Calculated properties

Experimentally, TaN (ε, hexagonal, P-62m) at ambient pressure has a = 5.191, c = 2.906 Å and a density of 13800 kg/m³, or 13.8 g/cm³. According to PBEsol, TaN (P-62m) (at 9 GPa) has a lattice constant a of 5.133 angstrom, a c-axis length of 2.873 angstrom, a calculated density of 14.82 g/cc, an average nearest-neighbor distance of 2.061 angstrom, a shortest N nearest-neighbour distance of 2.024 angstrom and a longest N–X distance (X = first-shell neighbor) of 2.134 angstrom.

When Ti3Al (P63/mmc) is measured, a = 5.77, c = 4.62 Å (DO19) and the density is 4.2 g/cm³. At the r²SCAN level, α2-Ti3Al shows a lattice constant a of 5.749 angstrom, a c-axis length of 4.630 angstrom, a calculated density of 4.275 g/cc and an average nearest-neighbor distance of 2.818 angstrom.

Measurements on LiAlO2 (R-3m) find a = 2.799, c = 14.18 Å and a density of 3.4 g/cm³ (α, theoretical density). At the PBEsol level, α-LiAlO2 (R-3m) shows a lattice constant a of 2.803 angstrom, a c-axis length of 14.19 angstrom, a calculated density of 3.401 g/cc and an average nearest-neighbor distance of 1.962 angstrom.

Experiment gives Sn (I41/amd) at ambient pressure a = 5.832, c = 3.181 Å. Experiment gives Sn (white tin, I41/amd) at ambient pressure a density of 7.28 g/cm³ (293 K). According to PBEsol, β-Sn (I41/amd) (at 1.5 GPa) has a lattice constant a of 5.779 angstrom, a c-axis length of 3.139 angstrom, a calculated density of 7.524 g/cc, an average nearest-neighbor distance of 2.994 angstrom, a shortest Sn nearest-neighbour distance of 2.994 angstrom and a longest Sn–X distance (X = first-shell neighbor) of 3.139 angstrom.

At the PBEsol level, InBN2 (P-4m2) shows a lattice constant a of 2.919 angstrom, a c-axis length of 4.653 angstrom, a calculated density of 6.436 g/cc, an average nearest-neighbor distance of 1.776 angstrom, a shortest In nearest-neighbour distance of 2.112 angstrom and a longest In–X distance (X = first-shell neighbor) of 2.112 angstrom.

As measured, ScN (B1, Fm-3m) at ambient pressure has a density of 4.21 g/cm³. As measured, ScN (rock salt, Fm-3m) at ambient pressure has a = 4.5 Å. At the r²SCAN level, rock-salt ScN (at 4 GPa) shows a lattice constant a of 4.471 angstrom, a calculated density of 4.382 g/cc, an average nearest-neighbor distance of 2.236 angstrom, a shortest N nearest-neighbour distance of 2.236 angstrom, a longest N–X distance (X = first-shell neighbor) of 2.236 angstrom and a change in cell volume of -1.791 %.

In experiments on ZnS (wurtzite 2H, P63mc) at ambient pressure, the density is 4.09 g/cm³ (X-ray density). In experiments on ZnS (wurtzite, P63mc) at ambient pressure, a = 3.82, c = 6.238 Å. At the PBEsol level, 2H-ZnS (at 7.5 GPa) shows a lattice constant a of 3.680 angstrom, a c-axis length of 6.060 angstrom, a calculated density of 4.553 g/cc, an average nearest-neighbor distance of 2.260 angstrom, a shortest Zn nearest-neighbour distance of 2.260 angstrom and a longest Zn–X distance (X = first-shell neighbor) of 2.260 angstrom.

Experimentally, unstrained LiCoO2 (layered rhombohedral, R-3m) has a = 2.817, c = 14.045 Å and a density of 5.05 g/cm³. According to PBEsol, layered LiCoO2 (R-3m) (-1.5% biaxial strain in the (0001) plane) has a lattice constant a of 2.773 angstrom, a c-axis length of 13.94 angstrom, a calculated density of 5.253 g/cc, an average nearest-neighbor distance of 1.939 angstrom, a shortest Co nearest-neighbour distance of 1.897 angstrom and a longest Co–X distance (X = first-shell neighbor) of 1.897 angstrom.

Measurements on CdTe (P63mc) find a = 4.57, c = 7.47 Å (wurtzite, 298 K) and a density of 5.9 g/cm³ (wurtzite, 300 K). At the PBEsol level, wurtzite CdTe (P63mc) shows a lattice constant a of 4.591 angstrom, a c-axis length of 7.529 angstrom, a calculated density of 5.800 g/cc, an average nearest-neighbor distance of 2.814 angstrom and a closest interatomic contact involving cadmium of 2.814 angstrom.

In experiments on unstrained SiO2 (stishovite, P42/mnm), a = 4.18, c = 2.65 Å (298 K) and the density is 4.3 g/cm³ (approximate). At the PBEsol level, stishovite (SiO2) (P42/mnm) (+2% uniaxial strain along [110]) shows a lattice constant a of 4.243 angstrom, a c-axis length of 2.665 angstrom, a calculated density of 4.161 g/cc, an average nearest-neighbor distance of 1.764 angstrom, a shortest Si nearest-neighbour distance of 1.759 angstrom and a longest Si–X distance (X = first-shell neighbor) of 1.861 angstrom.

In experiments on BaMg2Sb2 (Al2CaSi2 type, P-3m1), the density is 4.47 g/cm³ (X-ray density). At the PBEsol level, BaMg2Sb2 (C2/m) shows a lattice constant a of 8.244 angstrom, a cell parameter along the b axis of 4.763 angstrom, a c-axis length of 8.060 angstrom, a calculated density of 4.507 g/cc, an average nearest-neighbor distance of 3.007 angstrom and an average distance between Sb and its 4 nearest neighbours of 2.893 angstrom.

Experimentally, BaFCl (tetragonal, P4/nmm) at ambient pressure has a density of 4.51 g/cm³ (291 K). Experimentally, BaFCl (E0_1 type, P4/nmm) at ambient pressure has a = 4.39, c = 7.23 Å. According to PBEsol, matlockite-type BaFCl (P4/nmm) (at 1.5 GPa) has a lattice constant a of 4.315 angstrom, a c-axis length of 7.122 angstrom, a calculated density of 4.802 g/cc, an average nearest-neighbor distance of 2.788 angstrom, a shortest Cl nearest-neighbour distance of 3.132 angstrom and a longest Cl–X distance (X = first-shell neighbor) of 3.310 angstrom.